Simulation summary

We ran GGA-PBE on Ni in Fm-3m and found that its lattice constant a is 3.519 Å, its density is 8.947 g/cm³ and its mean distance to the nearest neighbour is 2.488 Å. When it is measured, a = 3.524 Å (fcc) and the density is 8.9 g/cm³ (fibre).
We ran PET-MAD-S 1.6 (machine-learned potential) on AgPd₆AuSn₄ in P3̄m1 (remark: without LO-TO splitting) and found that its top optical phonon is 171 cm⁻¹.
When Ga₅AlAs₆ in C222 is calculated with r2SCAN+D3(BJ), the mean electron mass is 0.05 electron masses.
We ran PET-OMat-S (machine-learned potential) on HfZr₂CN₂ in C2/m ((001)-plane biaxial strain: -0.5%) and found that its volume is 12 Å³ per atom.
When La₃NiPbO₈ in Cmcm is calculated with PBE+U, the energy of formation is -2.7 eV per atom.
When HfZr₂SiO₈ in P4̄2m (at 7.5 GPa) is calculated with GGA-PBE, the mean electron mass is 2.16 electron masses.
When MgO2 in Pa-3 is calculated with HSE06@PBE, the calculated band gap is 6.6 eV. Measurements on MgO2 (Pa-3) find an optical gap of 4.41 eV (nanostructure, UV-Vis absorption).
When dolomite-type BaB₂TiO₆ in R3̄ (uniaxial strain ∥ [0001]: +3%) is calculated with GLLB-SC, the calculated band gap is 5.0 eV.
When CdZnSSe in Pmm2 (biaxially strained by +1.6% in the (001) plane, cell otherwise fixed) is calculated with GLLB-SC, the mean electron mass is 0.13 electron masses.
We ran GGA-PBEsol on Ga₂PAs in P3m1 (at the lattice parameters of In₂PAs) and found that its calculated band gap is 0.0 eV. When unstrained GaP0.5As0.5 (alloy, F-43m) is measured, the band gap is 2.05 eV.
When GeTi₂O₆ in C2 (at the lattice parameters of HfTi₂O₆) is calculated with GGA-PBEsol, the mean distance to the nearest neighbour is 1.816 Å and the mean distance from the Ge site to its 4 nearest neighbours is 1.793 Å.
We ran r²SCAN on elemental silicon-XII ((0001)-plane biaxial strain: +2%) and found that its volume is 19 Å³ per atom. As measured, unstrained Si (Fd-3m) has a volume of 20.02 Å³/atom (diffraction).
We ran HSEsol on Pb₂SnTiO₆ in P4mm (biaxially strained by +2% in the (001) plane, cell otherwise fixed) and found that its calculated smallest direct gap is 3.297 eV.
We ran GGA-PBEsol on RbMgBi in P4/nmm and found that its elastic constant C13 is 11.46 GPa, its elastic constant C33 is 27.69 GPa, its elastic constant C44 is 9.23 GPa, its Poisson's ratio (Hill average) is 0.237, its longitudinal speed of sound in a polycrystal is 2.703 km/s and its transverse speed of sound in a polycrystal is 1.587 km/s.
When FeCoNi₂ in Cm is calculated with DFT-LDA, the mean Fermi velocity is 2.595 10⁵ m/s and the largest spin moment on one atom is 2.353 μB.
We ran GGA-PBEsol on ideal beta-cristobalite silicon(IV) oxide (uniaxial strain ∥ [111]: +2.4%) and found that its lattice constant a is 7.464 Å, its density is 1.921 g/cm³, its mean distance to the nearest neighbour is 1.615 Å, its shortest distance from Si to its first shell of neighbours is 1.612 Å, its longest distance from Si to its first shell of neighbours is 1.627 Å and its mean transverse strain is -0.642 %. In experiments on unstrained SiO2 (high-cristobalite, Fd-3m), a = 7.13 Å. In experiments on unstrained SiO2 (β-cristobalite, Fd-3m), the density is 2.2 g/cm³.
We ran PBE+U on Tl₄HgVO₅ in Cmcm and found that its energy of formation is -1.2 eV per atom.
When Ta2VC3 in Immm (+2.4% biaxial strain in the (100) plane) is calculated with PET-MAD-S 1.6 (machine-learned potential), the volume is 11 Å³ per atom.
When Sn₄S₇Se in Pm is calculated with PET-OMAD-S+D3(BJ) (machine-learned potential), the energy of formation is -0.6 eV per atom.
We ran EAM (force field) on Ta2WMo2 in C2/m (+1% biaxial strain in the (001) plane) and found that its energy relative to the unstrained cell is 4.228 meV/atom and its mean in-plane stress, positive in tension is 4.071 GPa.
We ran MACE-MPA-0 (machine-learned potential) on PtCoSi in F4̄3m and found that its lowest optical phonon at the zone centre (negative if imaginary) is 206.7 cm⁻¹.
We ran PBE0 on LiFeF₄ in I4₁/amd (remark: not the ground state) and found that its largest spin moment on one atom is 4.352 μB.
When an ultrathin sheet of Bi₂Te₃ (dibismuth tritelluride) (ε_biax = +0.5% in plane) is calculated with PET-OMat-S+D3(BJ) (machine-learned potential) (remark: without LO-TO splitting), the top optical phonon is 145 cm⁻¹.
When cubic BaZrO3 in Pm-3m (at 6 GPa) is calculated with GLLB-SC, the mean electron mass is 0.57 electron masses.
When CsRbTeI₆ in F4̄3m (uniaxial strain ∥ [001]: +3%) is calculated with SCAN, the calculated smallest direct gap is 1.693 eV.
When LiInTe₂ (lithium indium ditelluride) in I4/mcm is calculated with GGA-PBEsol, the calculated band gap is 0.4 eV. Experiment gives LiInTe2 (chalcopyrite, I-42d) a band gap of 1.46 eV.
When Ga2NAs in Pmn21 is calculated with rSCAN, the density of states within about 0.2 eV of the Fermi level is 0.021 states/eV per atom.
We ran PBE+D3(BJ) on WSSe in P3̄m1 ((0001)-plane biaxial strain: -2%) (remark: doubtful: the gap is so narrow that the bands may be inverted) and found that its mean electron mass is 0.58 electron masses.
We ran PBE+U on BaCrO₂ in P4/mmm (biaxially strained by -3% in the (001) plane, cell otherwise fixed) and found that its net moment is 0.0 μB per atom.
When CdS (cadmium monosulfide) in P6₃mc is calculated with SevenNet-l3i5 (machine-learned potential), the energy of formation is -0.6 eV per atom. In the lab, CdS (hexagonal, P63mc) shows a formation enthalpy of -161.9 kJ/mol, or -0.839 eV/atom.
When Mn2FeGe in Ama2 (-1.5% uniaxial strain along [001]) is calculated with GGA-PBE, the volume is 12 Å³ per atom.
We ran r²SCAN on WMo₃S₃Te₅ in Pm ((001)-plane biaxial strain: -0.8%) and found that its calculated band gap is 0.9 eV.